{"formula": "C4H21NO6", "sg": "P21/m", "case": "at a pressure of 2 GPa", "xc": "TASK", "remark": "doubtful", "hole effective mass m_h* harmonically averaged over directions [m_e]": 4.501}
{"formula": "Cd3Zn2Se5", "sg": "Imm2", "xc": "HSE", "computed minimum vertical band gap [eV]": 1.777, "experiment": "Cd0.6Zn0.4Se (alloy, hexagonal wurtzite, P63mc): band gap 2.2 eV (film, 300 K, optical transmission)"}
{"formula": "Ca3Cu2Hg2P4", "sg": "P-3m1", "xc": "r²SCAN", "bulk modulus B_0 [GPa]": 67}
{"formula": "ZrTiSnS6", "sg": "P3m1", "xc": "r²SCAN+rVV10", "ΔE_f [eV atom⁻¹]": -1.32}
{"formula": "Ba2CdF6", "sg": "I4/mmm", "xc": "GGA-PBEsol", "remark": "doubtful", "hole effective mass m_h* harmonically averaged over directions [m_e]": 4.291}
{"formula": "ZnTe", "sg": "P-3m1", "xc": "rev-vdW-DF2", "C13 [GPa]": 6.42, "C33 [GPa]": 31.17, "C44 [GPa]": 5.96, "Poisson's ratio (Hill)": 0.268, "experiment": "ZnTe (F-43m): Poisson's ratio 0.3"}
{"formula": "Cs4RbLiO2Se", "sg": "P4/mmm", "xc": "HSE", "ΔE_f [eV atom⁻¹]": -1.13}
{"formula": "MnCu5As", "sg": "P4/mmm", "case": "at a pressure of 20 GPa", "xc": "PBEsol+SOC", "total magnetic moment per atom [μB per atom]": 0.55}
{"formula": "Pb3GeO8", "sg": "P2", "case": "-1.5% (001) biaxial strain", "xc": "HSE", "computed minimum vertical band gap [eV]": 0.737}
{"formula": "BaVMnP2", "sg": "I-4m2", "case": "(001) in-plane biaxial strain of -2.25%, no out-of-plane cell relaxation", "xc": "r²SCAN", "remark": "doubtful", "N(E) within ~0.2 eV of E_F [states/eV per atom]": 0.397, "DOS spin polarization near E_F [%]": -34.34, "largest atomic spin magnetic moment [μ_B]": 2.859}
{"formula": "HfTi5Ga4", "sg": "P4/m", "xc": "r²SCAN", "N(E) within ~0.2 eV of E_F [states/eV per atom]": 1.022}
{"formula": "RuCoNi2Al6", "sg": "P3m1", "xc": "HSE12", "N(E) within ~0.2 eV of E_F [states/eV per atom]": 0.316}